Computed values

Compound  Space group  Functional  Result  measured
MgSnO3  Pna21  HSE06  calculated least direct gap 4.19 eV; density 5.89 g/cm³  -
Ca2V3O8  C2/m  r2SCAN+U+rVV10  calculated least direct gap 1.16 eV  -
rhombohedral K2Sn2O3  R-3m  HSE06  calculated least direct gap 1.64 eV  -
KAuSe  Cmcm  HSE06  calculated least direct gap 3.08 eV  -
Cr2SiO4  Fddd  HSE06  calculated least direct gap 4.16 eV  -
chalcopyrite CuAlSe2  -  HSE06  calculated least direct gap 2.33 eV  band gap 2.67 eV (chalcopyrite)
SnGeO4  I41md  HSE06  calculated least direct gap 3.06 eV; calculated band gap with spin-orbit coupling 3.06 eV  -
InO  I4/mmm  r2SCANh  calculated least direct gap 1.71 eV; calculated band gap with spin-orbit coupling 1.72 eV; density 6.02 g/cm³; energy above competing phases -8 meV/atom  -
InAlSb2  R3m  HSE06  calculated least direct gap 1.11 eV; density 4.99 g/cm³; energy above competing phases 17 meV/atom  -
TlSeS  C2  HSE06  calculated least direct gap 1.14 eV  -
Sr3Ga2N4  Pnna  HSE06  calculated least direct gap 2.78 eV; calculated band gap with spin-orbit coupling 2.78 eV; density 5.25 g/cm³; energy above competing phases -11 meV/atom  density 5.204 g/cm³ (orthorhombic, X-ray density)
YAlO3  Pnma  HSE06  calculated least direct gap 7.36 eV; calculated band gap with spin-orbit coupling 7.34 eV  -
Sr3Ge2O7  I4/mmm  r2SCAN  calculated least direct gap 2.91 eV  -
Ba3Ti2O7  I4/mmm  r2SCANh  calculated least direct gap 3.19 eV; calculated band gap with spin-orbit coupling 3.13 eV; density 6.06 g/cm³; energy above competing phases 7 meV/atom  -
Mg2HgTe3  Imm2  HSEsol  calculated least direct gap 2.02 eV; calculated band gap with spin-orbit coupling 1.74 eV; density 5.25 g/cm³; energy above competing phases 10 meV/atom  -
RbScPo2  R-3m  HSE06  calculated least direct gap 1.89 eV; calculated band gap with spin-orbit coupling 0.50 eV; density 6.18 g/cm³; energy above competing phases -40 meV/atom  -
Tl2MnSnSe4  I-42m  HSE06  calculated least direct gap 1.15 eV; calculated band gap with spin-orbit coupling 0.95 eV  -
K2MnBr5  I4mm  HSE06  calculated least direct gap 1.42 eV; calculated band gap with spin-orbit coupling 1.21 eV  -
Ag2CdSiTe4  I-4  HSE06+D3  calculated least direct gap 1.64 eV; calculated band gap with spin-orbit coupling 1.40 eV; density 6.00 g/cm³; energy above competing phases 11 meV/atom  -
Zn2TeSe  P-4m2  HSE06  calculated least direct gap 1.99 eV  ZnSe0.5Te0.5 (alloy, F-43m): band gap 2.12 eV
Sn2O3  P21/c  HSE06  calculated least direct gap 2.65 eV; calculated band gap with spin-orbit coupling 2.62 eV; density 6.18 g/cm³; energy above competing phases 10 meV/atom  -
CdZn3Se4  I-42m  HSE06  calculated least direct gap 2.10 eV  CdZn3Se4 (alloy, F-43m): band gap 2.46 eV (film, 15 K, photoluminescence)
Mg3Si4O10(O2)  Cc  HSE06  calculated least direct gap 5.52 eV  -
chalcopyrite ZnGeAs2  I-42d  HSE06  calculated least direct gap 0.98 eV; density 5.25 g/cm³; energy above competing phases -55 meV/atom  band gap 1.15 eV (chalcopyrite, at Γ), density 5.32 g/cm³ (chalcopyrite)
Ba3Gd2O5(O2)  C2/m  HSE06  calculated least direct gap 4.33 eV; calculated band gap with spin-orbit coupling 4.30 eV  -
KPt2Se3  R-3m  HSE06  calculated least direct gap 1.62 eV  -
Cs2MnTe2  Ibam  HSE06  calculated least direct gap 3.23 eV; calculated band gap with spin-orbit coupling 2.91 eV  -
Ag2InGaS4  I-4  HSE06+D3  calculated least direct gap 1.93 eV; calculated band gap with spin-orbit coupling 1.92 eV; density 4.92 g/cm³; energy above competing phases 0 meV/atom  -
Ba2CaC6O6N6  R-3  HSE06  calculated least direct gap 6.06 eV  -
Lu2Ru2O7  Fd-3m  HSE06  calculated least direct gap 1.77 eV; calculated band gap with spin-orbit coupling 1.57 eV  -
Mg2TeSe  R3m  HSE06+D3  calculated least direct gap 2.75 eV; density 3.73 g/cm³; energy above competing phases 104 meV/atom  -
olivine Fe2SiS4  -  HSE06  calculated least direct gap 2.26 eV  band gap 1.54 eV (direct)